DFT results

| formula | space group | case | measured | functional | remark | result |
|---|---|---|---|---|---|---|
| NbPtGe | Pnma | - | - | r²SCAN | - | energy of formation -0.6 eV/atom |
| SrCuAs(11-20) | P63/mmc | d_slab = 6.3 Å | - | r²SCAN | - | electron affinity 3.4 eV |
| Au2AgIn2(010) | Pmmn | d_slab = 9.3 Å | - | PET-OMat-S (machine-learned potential) | - | surface energy 0.6 J/m2 |
| Rb2SeBr4 | I4/mmm | - | - | r2SCAN+D3(BJ)-ATM | - | theoretical widest gap near the Fermi level 2.051 eV; theoretical gap between filled and empty levels 2.051 eV |
| Y2SnC(10-10) | P63/mmc | d_slab = 12.4 Å | - | WC | doubtful | density of states within about 0.2 eV of the Fermi level 0.496 states/eV per atom |
| Ba4PoI4(001) | C2/m | d_slab = 10.4 Å | - | rev-vdW-DF2 | - | density of states within about 0.2 eV of the Fermi level 0.513 states/eV per atom |
| Nb2Se8ICl | P1 | - | - | r2SCAN+D3(BJ) | - | volume 26 Å³/atom |
| Y5S6 | C2/m | neutral interstitial H atom, supercell of 33 atoms | - | HISS | - | density of states within about 0.4 eV of the Fermi level 0.272 states/eV per atom |
| Ti2Ni | I4/mcm | - | Ti2Ni (Fd-3m): formation enthalpy = -75.9 kJ/mol (solution calorimetry in liquid Al) | HSE | doubtful: it includes the strain energy of another functional's geometry | energy of formation -0.2 eV/atom |
| KFeTi2O6 | C2/c | O-site F (site 3 of 3), substituted fraction x = 1/24 | - | HSE | not the ground state; doubtful | theoretical widest gap near the Fermi level 1.870 eV |
| Ti3W4(0001) | R-3m | d_slab = 6.3 Å | - | BEEF-vdW | - | surface energy 3.3 J/m2 |
| CsAgCl3 | I4/mmm | neutral interstitial C atom, supercell of 40 atoms | - | AM05 | - | density of states within about 0.4 eV of the Fermi level 0.255 states/eV per atom |
| herzenbergite (stannous sulfide) | - | Sn-site Mo, substituted fraction x = 1/16 | - | GGA-PBEsol | doubtful: it relaxed to a cell whose proportions differ from the given one's by over 8% | net spin moment of the cell 2.778 μB; largest spin moment on one atom 1.667 μB |
| RaMnTeO6 | P312 | neutral Te interstitial, 27-atom cell | - | r²SCAN | - | theoretical widest gap near the Fermi level 1.619 eV; theoretical gap between filled and empty levels 0.000 eV |
| Rh3Cu | I4/mmm | neutral missing Rh atom (site 1 of 2), Cu-rich case, periodic cell with 32 atoms | - | vdW-DF3-opt1 | doubtful: it includes the strain energy of another functional's geometry | defect formation energy 2.4 eV |
| Sr4Zn3Si | Pmm2 | Zn-site Ga (site 1 of 3), substituted fraction x = 1/12 | - | GGA-PBEsol | - | density of states within about 0.4 eV of the Fermi level 0.771 states/eV per atom |
| La2PtPd3Al4 | P-4m2 | Al-site Ni (site 2 of 3), substituted fraction x = 1/16 | - | GGA-PBEsol | - | substitution energy 1.3 eV |
| Y4ZnN3 | P63/mmc | neutral N interstitial, 48-atom supercell, referenced to the pure elements | - | MACE-MPA-0 (machine-learned potential) | - | defect formation energy -0.7 eV |
| TiBr2I | Ama2 | neutral missing Ti atom, 32-atom supercell, referenced to the pure elements | - | rVV10 | - | defect formation energy 2.0 eV |
| MgZnO2 | C222 | neutral missing Zn atom (site 1 of 2), 24-atom supercell, referenced to the pure elements | - | MACE-MPA-0 (machine-learned potential) | - | defect formation energy 4.9 eV |
| Ga3PAs2 | Cc | - | - | MACE-MPA-0 (machine-learned potential) | - | energy of formation -0.4 eV/atom |
| PtAu3 | Pmmm | - | - | PET-OMat-S (machine-learned potential) | - | energy of formation 0.0 eV/atom |
| Al2GaP2As(010) | Imm2 | d_slab = 7.8 Å | - | GGA-PBEsol | - | ionization energy 5.4 eV |
| ErSeI | Pmmn | sheet, N = 2 layers | - | r2SCAN+D3(BJ) | not the ground state | net moment 1.0 μB/atom |
| wurtzite zinc monoxide | P63mc | Zn-site As, substituted fraction x = 1/24 | undoped ZnO (P63mc): band gap = 3.3 eV (298 K) | HSE | - | theoretical widest gap near the Fermi level 2.047 eV; theoretical gap between filled and empty levels 0.000 eV |
| Ca3In4Ge2 | P31m | - | - | DFT-LDA | - | density of states within about 0.4 eV of the Fermi level 0.377 states/eV per atom |
| TiTaNbRh | F-43m | Mo substituting for Ta, 1 in 8 | - | GGA-PBEsol | - | density of states within about 0.4 eV of the Fermi level 0.798 states/eV per atom |
| HgSbAs(11-20) | R3m | d_slab = 9.7 Å | - | HSE | - | electron affinity 3.8 eV |
| LiSrAs(010) | Pnma | d_slab = 4.5 Å | - | MACE-MPA-0 (machine-learned potential) | - | surface energy 0.7 J/m2 |
| AgInSn | P2/m | neutral missing Sn atom, 24-atom supercell, referenced to the pure elements | - | r²SCAN | - | defect formation energy 0.4 eV |
| VFe2Pd2Pt4 | Cm | - | - | BEEF-vdW | doubtful | density of states within about 0.4 eV of the Fermi level 0.764 states/eV per atom; spin polarisation near the Fermi level -41.23 %; largest spin moment on one atom 2.938 μB |
| YScInAl(110) | F-43m | d_slab = 5.0 Å | - | rev-vdW-DF2 | doubtful: it includes the strain energy of another functional's geometry | surface energy 1.2 J/m2 |